{"compound": "TaRuCoAl", "space_group": "F-43m", "system": "Zn substituting for Al, 1 in 8", "method": "DFT (r2SCAN)", "lattice constant a [Å]": 6.054, "mean distance from the doped site to its 8 nearest neighbours [Å]": 2.642, "change in volume per atom [%]": -0.294}
{"compound": "Pt3Ag", "space_group": "I4/mmm", "system": "Cd substituting for Ag, 1 in 8", "method": "DFT (r2SCAN)", "lattice constant a [Å]": 3.966, "lattice constant c [Å]": 7.983, "mean distance from the doped site to its 12 nearest neighbours [Å]": 2.815, "change in volume per atom [%]": 0.335}
{"compound": "Ba2BiTaO6", "space_group": "R-3", "system": "In substituting for Bi, 1 in 4", "method": "DFT (r2SCAN)", "lattice constant a [Å]": 6.032, "lattice constant c [Å]": 14.66, "mean distance from the doped site to its 6 nearest neighbours [Å]": 2.222, "change in volume per atom [%]": -2.417}
{"compound": "Cu2CdGeTe4", "space_group": "I-42m", "system": "Sn substituting for Cd, 1 in 5", "method": "hybrid DFT (HSE06)", "lattice constant a [Å]": 6.256, "lattice constant c [Å]": 11.97, "mean distance from the doped site to its 4 nearest neighbours [Å]": 3.048, "change in volume per atom [%]": 1.326}
{"compound": "cubic Ge4Ni4Sr3", "space_group": "I-43m", "method": "DFT (r2SCAN)", "lattice constant a [Å]": 7.489}
{"compound": "trigonal Ga3Pu", "method": "DFT (PBEsol)", "lattice constant a [Å]": 6.007, "lattice constant c [Å]": 28.20, "experiment": "a = 6.178, c = 28.031 Å (β)"}
{"compound": "monoclinic PbS4Tl2Zr", "space_group": "C2/c", "method": "DFT (r2SCAN)", "lattice constant a [Å]": 15.56, "lattice constant b [Å]": 8.272, "lattice constant c [Å]": 6.829, "experiment": "a = 15.455, b = 8.214, c = 6.751 Å (on the paper's own axes)"}
{"compound": "pyrite-type GeN2", "space_group": "Pa-3", "method": "hybrid DFT (HSE06)", "lattice constant a [Å]": 4.656, "density [g/cm³]": 6.621, "mean distance to the nearest neighbour [Å]": 1.628, "mean distance from Ge to its 6 nearest neighbours [Å]": 2.001, "experiment": "a = 4.67 Å"}